Q: What does r²SCAN give for Ag2MgS4Si (space group I-4, tetragonal)?
A: The position of the strongest infrared absorption band is 497 cm-1, the integrated molar absorption coefficient of the strongest IR band is 1251 km/mol, the combined IR intensity of all vibrational modes is 2832 km/mol and the largest ωLO among the polar modes is 534 cm-1.

Q: What does r2SCAN and HSE06 give for GdAlO3 (gadolinium aluminate) (space group R-3c, rhombohedral)?
A: The largest ωLO among the polar modes is 776 cm-1.

Q: What does HSE06 + spin-orbit coupling give for valence-band holes in N3ScW (space group R3c, rhombohedral)?
A: The 600 K Seebeck coefficient when doped to 1e+18 carriers per cubic centimeter is 837 uV/K, the 600 K Seebeck coefficient when doped to 1e+19 carriers per cubic centimeter is 639 uV/K, the 600 K Seebeck coefficient when doped to 1e+20 carriers per cubic centimeter is 441 uV/K and the 600 K Seebeck coefficient when doped to 1e+21 carriers per cubic centimeter is 244 uV/K.

Task: estimate the r²SCAN result for K2GeF6 (space group P63mc).
Answer: switching energy barrier ΔE (upper limit) 534 meV per atom, upper limit on the depth of the polar energy well 37.9 meV per atom, upper limit on the intrinsic ferroelectric switching field Esw 170 MV/cm and total-energy difference E(nonpolar reference) − E(polar) 534 meV per atom

Task: estimate the r²SCAN result for GaSbO4 (space group I41md).
Answer: mean LO phonon frequency ωLO 76 meV

Task: estimate the r²SCAN result for FeP4Ru (space group P2/m, monoclinic) (T = 600 K).
Answer: third-order force as a percentage of the second-order force for classical thermal displacements 16, percentage of the inverse lifetime of heat-carrying phonons due to four-phonon collisions 7 and percent of lattice heat conduction due to interband phonon tunneling 1

Task: estimate the r²SCAN result for SrHfO3 (strontium hafnate) (space group Cmcm, orthorhombic) (remark: has imaginary modes).
Answer: min. phonon freq. (imag. as negative) -77 cm-1 and ω_max 824 cm-1

Q: What does r²SCAN give for Ca5HP3 (space group P63/mcm, hexagonal)?
A: The largest ωLO among the polar modes is 738 cm-1.

Q: What does r2SCAN + spin-orbit coupling give for Cu2S5Sr2Zr (space group C2/m, monoclinic) (remark: The undoped crystal's own electrons and holes change the coefficient by 10 μV/K or more up to 10¹⁸ per cm³ at 300 K, up to 10¹⁹ at 600 K and up to 10²⁰ at 900 K, and the second set's often at heavier doping and lower temperature too. Those values, of which some even have their sign reversed, hang on the gap, and on giving electrons and holes the same relaxation time. r2SCAN usually makes a gap too narrow. HSE06 gives these bands a gap of 0.91 eV)?
A: The σ/τ (undoped, best-conducting axis, 300 K) is 0.011 ×10¹⁸ per Ω m s, the σ/τ (undoped, best-conducting axis, 600 K) is 0.55 ×10¹⁸ per Ω m s, the σ/τ (undoped, best-conducting axis, 900 K) is 2.7 ×10¹⁸ per Ω m s, the σ/τ (no doping, second principal direction, T = 300 K) is 0.0053 ×10¹⁸ per Ω m s, the σ/τ (no doping, second principal direction, T = 600 K) is 0.23 ×10¹⁸ per Ω m s and the σ/τ (no doping, second principal direction, T = 900 K) is 1.0 ×10¹⁸ per Ω m s.

Q: What does r2SCAN + spin-orbit coupling give for mobile electrons in Cu2O4Sr (space group I41/a, tetragonal) (remark: The undoped crystal's own electrons and holes change the coefficient by 10 μV/K or more up to 10¹⁸ per cm³ at 600 K and up to 10¹⁹ at 900 K, and the second set's often at heavier doping and lower temperature too. Those values hang on the gap, and on giving electrons and holes the same relaxation time. r2SCAN usually makes a gap too narrow. HSE06 gives these bands a gap of 2.30 eV; The electrons are so heavy that they may hop rather than move in bands, which the calculation assumes)?
A: The 900 K Seebeck coefficient when doped to 1e+18 carriers per cubic centimeter is -192 uV/K, the 900 K Seebeck coefficient when doped to 1e+19 carriers per cubic centimeter is -451 uV/K, the 900 K Seebeck coefficient when doped to 1e+20 carriers per cubic centimeter is -416 uV/K and the 900 K Seebeck coefficient when doped to 1e+21 carriers per cubic centimeter is -223 uV/K.

Q: What does r²SCAN give for AgCu3 (space group P4/mmm, tetragonal)?
A: The median phonon energy weighted by contribution to the resistivity at 77 K is 12 meV.

Task: estimate the r2SCAN+U and HSE06 result for MnO4Zn3 (space group Pmn21, orthorhombic).
Answer: electronic contribution to the dielectric constant 3.80, ionic dielectric constant 4.79, n 1.95, birefringence Δn 0.015, below-bandgap Fresnel reflectance 0.104 and electronic polarizability 11.3 Å³ per formula unit

Task: estimate the r²SCAN result for normal spinel Mg2SnO4 (space group Fd-3m) (at 600 K).
Answer: frequency below which phonons contribute 50% of κL 82 cm-1 and frequency below which phonons contribute 90% of κL 254 cm-1

Q: What does r²SCAN give for Cr5B3 (space group I4/mcm)?
A: The compressive thermal stress along a per unit temperature rise in a fixed cell at room temperature is 5.0 MPa/K, the temperature derivative of thermal pressure in the b direction at room temperature is 5.0 MPa/K and the thermal pressure coefficient along the c axis at room temperature is 6.2 MPa/K.

When GaP (F-43m) is measured, the bulk modulus is 88.2 GPa (300 K, from measured elastic constants).
Q: What does r²SCAN give for zinc-blende GaP (space group F-43m)?
A: The dν/dP of the highest-wavenumber mode is 5.0 cm-1/GPa, the mode gamma of the highest-energy phonon is 1.23, the smallest Gruneisen parameter of phonon modes at 50 cm-1 and above is 1.23 and the K is 88 GPa.

Q: What does r²SCAN give for BaCuTe3Y (space group Cmcm, orthorhombic)?
A: The root mean square displacement (RMSD) of copper atoms along a single axis at 0 K is 5.6 pm, the root mean square displacement (RMSD) of copper atoms along a single axis at room temperature is 14.1 pm, the root mean square displacement (RMSD) of yttrium atoms along a single axis at 0 K is 4.3 pm, the root mean square displacement (RMSD) of yttrium atoms along a single axis at room temperature is 10.5 pm, the root mean square displacement (RMSD) of tellurium atoms along a single axis at 0 K is 4.0 pm and the root mean square displacement (RMSD) of tellurium atoms along a single axis at room temperature is 10.4 pm.

Task: estimate the r2SCAN + spin-orbit coupling result for valence-band holes in Bi2O4Zn (space group C2/m, monoclinic).
Answer: peak thermoelectric power factor per relaxation time at room temperature 4.6 ×10¹⁰ W/(m K² s), peak thermoelectric power factor per relaxation time at 600 K 20 ×10¹⁰ W/(m K² s) and peak thermoelectric power factor per relaxation time at 900 K 37 ×10¹⁰ W/(m K² s)

Q: What does r2SCAN + spin-orbit coupling give for valence-band holes in NaSi (sodium silicide) (space group C2/c, monoclinic)?
A: The 900 K Seebeck coefficient when doped to 1e+18 carriers per cubic centimeter is 719 uV/K, the 900 K Seebeck coefficient when doped to 1e+19 carriers per cubic centimeter is 522 uV/K, the 900 K Seebeck coefficient when doped to 1e+20 carriers per cubic centimeter is 325 uV/K and the 900 K Seebeck coefficient when doped to 1e+21 carriers per cubic centimeter is 135 uV/K.

Task: estimate the r²SCAN result for La2NbO6Rb (space group C2/m, monoclinic) (remark: without LO-TO splitting).
Answer: highest phonon wavenumber at q = 0 (without LO–TO splitting) 788 cm-1

Q: What does HSE06 + spin-orbit coupling give for valence-band holes in BiO3Y (space group Pnma, orthorhombic)?
A: The 900 K Seebeck coefficient when doped to 1e+18 carriers per cubic centimeter is 705 uV/K, the 900 K Seebeck coefficient when doped to 1e+19 carriers per cubic centimeter is 507 uV/K, the 900 K Seebeck coefficient when doped to 1e+20 carriers per cubic centimeter is 312 uV/K and the 900 K Seebeck coefficient when doped to 1e+21 carriers per cubic centimeter is 140 uV/K.

Q: What does r²SCAN give for Cr2Se4Zn (space group Fd-3m, cubic) (T = 300 K)?
A: The third-order force as a percentage of the second-order force for classical thermal displacements is 17, the percentage of the inverse lifetime of heat-carrying phonons due to four-phonon collisions is 5 and the percent of lattice heat conduction due to interband phonon tunneling is 2.

Task: estimate the PBEsol + spin-orbit coupling result for B2BaIr2 (space group I4/mmm, tetragonal).
Answer: ħω_max 84 meV

Q: What does r²SCAN give for Nb4Co5As5 (space group I-4)?
A: The C11 is 282 GPa, the C12 is 111 GPa, the C13 is 114 GPa, the C33 is 292 GPa, the C44 is 91.7 GPa and the C66 is 84.9 GPa.

Task: estimate the HSE06 + spin-orbit coupling result for AgGaSe4Zn2 (space group Pm, monoclinic).
Answer: intrinsic σ/τ at room temperature 3.5e-05 ×10¹⁸ per Ω m s, intrinsic σ/τ at 600 K 0.018 ×10¹⁸ per Ω m s and intrinsic σ/τ at 900 K 0.19 ×10¹⁸ per Ω m s